Formula & Symmetry & System & Functional & Result & experiment \\
\hline
MoReS$_{4}$ & - & sheet & DFT (PBE) & cell parameter a 3.136 Å; length of lattice vector b 5.558 Å; average nearest-neighbour interatomic distance 2.395 Å; thickness t measured between outermost atomic centres 3.276 Å; shortest S–X distance (X in the first shell) 2.379 Å; d$_{max}$ from S to its first coordination shell 2.466 Å & - \\
MgMnZnN3 & Cc & - & DFT (PBE) & cell parameter a 9.705 Å; length of lattice vector b 5.621 Å; unit-cell parameter c 5.180 Å; volumetric mass density 4.387 g cm⁻³; average nearest-neighbour interatomic distance 1.865 Å; lattice parameter β (conventional cell) 90.00 degrees & - \\
MnFe$_{3}$Ni$_{4}$ & I4/mmm & +0.5% strain applied along the [001] axis & DFT (PBE) & cell parameter a 5.070 Å; unit-cell parameter c 7.145 Å; volumetric mass density 8.269 g cm⁻³; average nearest-neighbour interatomic distance 2.531 Å; shortest Mn–X distance (X in the first shell) 2.531 Å; d$_{max}$ from Mn to its first coordination shell 2.535 Å & - \\
SnSi$_{2}$Ge$_{3}$ & P3m1 & (0001) biaxial strain, ε = +1% & DFT (r2SCAN) & cell parameter a 4.093 Å; unit-cell parameter c 9.937 Å; volumetric mass density 4.524 g cm⁻³; average nearest-neighbour interatomic distance 2.439 Å; shortest Si–X distance (X in the first shell) 2.386 Å; d$_{max}$ from Si to its first coordination shell 2.479 Å & - \\
NbMo$_{2}$N$_{3}$ & P-6m2 & - & DFT (r2SCAN) & cell parameter a 2.877 Å; unit-cell parameter c 17.19 Å; volumetric mass density 8.806 g cm⁻³; average nearest-neighbour interatomic distance 2.190 Å; shortest Nb–X distance (X in the first shell) 2.219 Å; d$_{max}$ from Nb to its first coordination shell 2.220 Å & - \\
Sr$_{3}$CrN$_{3}$ & P6$_{3}$/m & - & DFT (PBE) & cell parameter a 7.827 Å; unit-cell parameter c 5.252 Å; volumetric mass density 4.253 g cm⁻³; average nearest-neighbour interatomic distance 2.136 Å; shortest Sr–X distance (X in the first shell) 2.680 Å; d$_{max}$ from Sr to its first coordination shell 3.170 Å & a = 7.724, c = 5.249 Å (single crystal, single-crystal X-ray diffraction) \\
CaBe2Ge2-type SrPt$_{2}$As$_{2}$ & - & - & DFT (PBEsol) & cell parameter a 4.459 Å; unit-cell parameter c 9.871 Å; volumetric mass density 10.62 g cm⁻³; average nearest-neighbour interatomic distance 2.674 Å & - \\
MgHfSc$_{2}$ & Pmm2 & at 8 GPa & DFT (PBEsol) & cell parameter a 3.016 Å; length of lattice vector b 4.860 Å; unit-cell parameter c 5.496 Å; volumetric mass density 6.033 g cm⁻³; average nearest-neighbour interatomic distance 3.004 Å; mean bond length between the Sc site and its 12 nearest neighbours 3.056 Å & - \\
ScAl$_{4}$BN$_{6}$ & P3m1 & at 4.5 GPa & DFT (PBEsol) & cell parameter a 3.069 Å; unit-cell parameter c 14.89 Å; volumetric mass density 3.387 g cm⁻³; average nearest-neighbour interatomic distance 1.812 Å; shortest B–X distance (X in the first shell) 1.473 Å; d$_{max}$ from B to its first coordination shell 1.473 Å & - \\
PtNiAgCu5 & Pmm2 & +1.5% uniaxial strain along [001] & DFT (PBEsol) & cell parameter a 3.565 Å; length of lattice vector b 3.717 Å; unit-cell parameter c 7.488 Å; volumetric mass density 11.37 g cm⁻³; average nearest-neighbour interatomic distance 2.521 Å; shortest Ag–X distance (X in the first shell) 2.575 Å & - \\
Th3B2C3 & P2/m & -1% uniaxial strain along [001] & DFT (r2SCAN) & cell parameter a 3.754 Å; length of lattice vector b 3.798 Å; unit-cell parameter c 9.156 Å; volumetric mass density 9.725 g cm⁻³; average nearest-neighbour interatomic distance 2.058 Å; shortest Th–X distance (X in the first shell) 2.486 Å & Th3B2C3 (P2/m): a = 3.703 Å (single crystal, single-crystal X-ray diffraction, on the paper's own axes); unstrained Th3B2C3 (P2/m): density 9.94 g/cm³ (from unit cell) \\
Pb2Bi2Se5 & P-3m1 & - & rev-vdW-DF2 & cell parameter a 4.246 Å; unit-cell parameter c 16.76 Å; volumetric mass density 7.787 g cm⁻³; average nearest-neighbour interatomic distance 2.980 Å; shortest Pb–X distance (X in the first shell) 3.056 Å; d$_{max}$ from Pb to its first coordination shell 3.067 Å & a = 4.22, c = 16.42 Å (Pb2Bi2Se5 type) \\
Hf$_{2}$ZrSi$_{3}$N$_{8}$ & P1 & (010) biaxial strain, ε = -2% & DFT (PBEsol) & cell parameter a 5.608 Å; length of lattice vector b 5.770 Å; unit-cell parameter c 5.636 Å; volumetric mass density 6.806 g cm⁻³; average nearest-neighbour interatomic distance 1.799 Å; shortest Zr–X distance (X in the first shell) 1.978 Å & - \\
Ga$_{4}$AlP$_{4}$As & Imm2 & (001) biaxial strain, ε = -1.6% & DFT (PBEsol) & cell parameter a 3.819 Å; length of lattice vector b 3.820 Å; unit-cell parameter c 27.80 Å; volumetric mass density 4.133 g cm⁻³; average nearest-neighbour interatomic distance 2.355 Å; shortest Al–X distance (X in the first shell) 2.357 Å & - \\
Sr$_{4}$HgCdGe$_{2}$ & R-3m & at 4 GPa & DFT (PBEsol) & cell parameter a 5.299 Å; unit-cell parameter c 25.98 Å; volumetric mass density 6.377 g cm⁻³; average nearest-neighbour interatomic distance 3.235 Å; shortest Hg–X distance (X in the first shell) 3.229 Å; d$_{max}$ from Hg to its first coordination shell 3.239 Å & - \\
GaSiTaO$_{6}$ & P4$_{2}$nm & at 7.5 GPa & DFT (PBE) & cell parameter a 4.495 Å; unit-cell parameter c 8.722 Å; volumetric mass density 7.062 g cm⁻³; average nearest-neighbour interatomic distance 1.829 Å; mean bond length between the Si site and its 6 nearest neighbours 1.794 Å & - \\